{"compound": "Zr2HfN3", "space_group": "P-3m1", "system": "under uniaxial strain of +2.4% in the [11-20] direction, other dimensions fixed", "method": "WC", "calculated energy gap [eV]": 0.00}
{"compound": "ZrTe2", "space_group": "P-3m1", "method": "optB88-vdW", "calculated energy gap [eV]": 0.00}
{"compound": "Cs2Pb2Cl3I3", "space_group": "Pmm2", "system": "at 1.5 GPa", "method": "DFT (PBE)", "calculated energy gap [eV]": 1.72}
{"compound": "Al3Ga2InN6", "space_group": "Cm", "method": "HSE06@PBE", "calculated energy gap [eV]": 3.24}
{"compound": "Pb2SiN2Cl2", "space_group": "C2/m", "system": "under an applied pressure of 2 GPa", "method": "HSE06@PBE", "calculated energy gap [eV]": 3.37}
{"compound": "CrSBr", "system": "sheet, uniaxial ΔL/L_0 = +2.4% along the in-plane direction orthogonal to a shortest lattice vector", "method": "WC", "calculated energy gap [eV]": 0.40}
{"compound": "Co2RuV3Si3", "space_group": "Imm2", "method": "PW91", "calculated energy gap [eV]": 0.00}
{"compound": "Nb2SnPtSe8", "space_group": "P3m1", "method": "hybrid DFT (HSE06)", "calculated energy gap [eV]": 0.00}
{"compound": "MoWSe4", "space_group": "P-6m2", "system": "biaxial ε_∥ = +1.2%, (0001) plane", "method": "r²SCANh", "calculated energy gap [eV]": 1.32, "experiment": "Mo0.5W0.5Se2 (monolayer, P63/mmc): optical gap = 1.57 eV (monolayer, 300 K, photoluminescence)"}
{"compound": "AgCs2SbF6", "space_group": "Fm-3m", "method": "PBE0@PBE", "calculated energy gap [eV]": 4.48}
{"compound": "CoZnO2", "space_group": "R-3m", "system": "started as R-3m", "method": "DFT (LDA)", "calculated energy gap [eV]": 0.00}
{"compound": "Ag3PS4", "space_group": "Pmn2_1", "method": "HSE06@PBE", "calculated energy gap [eV]": 2.27, "experiment": "optical gap = 2.43 eV (at room temperature, by diffuse reflectance)"}
{"compound": "C", "space_group": "Fd-3m", "method": "DFT (PBEsol)", "calculated energy gap [eV]": 4.02, "experiment": "band gap = 5.5 eV (diamond)"}
{"compound": "PdPtTe4", "space_group": "P2_1/c", "system": "under uniaxial strain of +2.4% in the [001] direction, other dimensions fixed", "method": "hybrid DFT (HSE06)", "calculated energy gap [eV]": 0.00}
{"compound": "Ag3TlSe2", "space_group": "C2/m", "system": "-2.4% equibiaxial strain in (001), other strain components zero", "method": "HSE06@PBE", "calculated energy gap [eV]": 0.99}
{"compound": "Ruddlesden-Popper PbBa2O4", "system": "under +1.8% shear between [001] and [110]", "method": "PBEsol+D3(BJ)", "calculated energy gap [eV]": 1.25, "experiment": "unstrained PbBa2O4 (I4/mmm): band gap = 1.45 eV (powder, diffuse reflectance)"}
{"compound": "SnSi13", "space_group": "R3", "system": "constrained to the GeSi13 lattice", "method": "DFT (PBEsol)", "calculated energy gap [eV]": 0.42}
{"compound": "SnSc2BaO6", "space_group": "R32", "method": "DFT (r2SCAN)", "calculated energy gap [eV]": 1.76}
{"compound": "B2Al3P2As3", "space_group": "Imm2", "method": "hybrid DFT (HSE06)", "calculated energy gap [eV]": 1.11}
{"compound": "TiHfO4", "space_group": "Pmmm", "method": "DFT (PBEsol)", "calculated energy gap [eV]": 1.89, "experiment": "TiHfO4 (orthorhombic, Pbcn): optical gap = 3.42 eV (film, annealed, indirect allowed transition, XPS Hf:Ti 0.38:0.62, optical absorption)"}
{"compound": "IrRuSi4", "space_group": "P4/mmm", "method": "DFT (r2SCAN)", "calculated energy gap [eV]": 0.00}
{"compound": "MoWTe4", "space_group": "P-6m2", "system": "under an applied pressure of 4.5 GPa", "method": "B3LYP", "calculated energy gap [eV]": 1.36}
{"compound": "Al3Ga3Ni2Pt2", "space_group": "Pm", "method": "DFT (r2SCAN)", "calculated energy gap [eV]": 0.00}
{"compound": "Tl2SnF6", "space_group": "P-3m1", "system": "on the lattice of Cs2SnF6", "method": "HSE06@PBE", "calculated energy gap [eV]": 6.10}
{"compound": "TaAlBa2O6", "space_group": "P4/mmm", "method": "TPSS", "calculated energy gap [eV]": 0.92}
{"compound": "InTlMg10", "space_group": "C2", "system": "biaxial ε_∥ = -3.6%, (001) plane", "method": "RPBE", "calculated energy gap [eV]": 0.00}
{"compound": "Ga2AlN3", "space_group": "Imm2", "method": "HSE06@PBE", "calculated energy gap [eV]": 3.80, "experiment": "Ga2AlN3 (alloy, P63mc): band gap = 4.09 eV (film, photoluminescence peak)"}
{"compound": "TaNbP2", "space_group": "Imm2", "system": "Imm2 order with 50% unlike pairs", "method": "mBJ", "calculated energy gap [eV]": 0.00}
{"compound": "MoNbN2", "space_group": "Pmm2", "system": "biaxial ε_∥ = -3.6%, (001) plane", "method": "DFT (PBE)", "calculated energy gap [eV]": 0.00}
{"compound": "In3P2As", "space_group": "P3m1", "method": "PBE+D3", "remark": "doubtful: the gap is so narrow that the bands may be crossed or inverted", "calculated energy gap [eV]": 0.09}
{"compound": "Zn3MgS4", "space_group": "P3m1", "system": "-1.2% [0001] uniaxial strain", "method": "LDA (VWN)", "calculated energy gap [eV]": 2.19, "experiment": "Zn0.75Mg0.25S (alloy, P63mc): band gap = 3.95 eV (film, 300 K, optical transmission)"}
{"compound": "MnBaO3", "space_group": "P6_3mc", "system": "AFM, alternating (0001) planes", "method": "DFT (PBE)", "calculated energy gap [eV]": 2.11}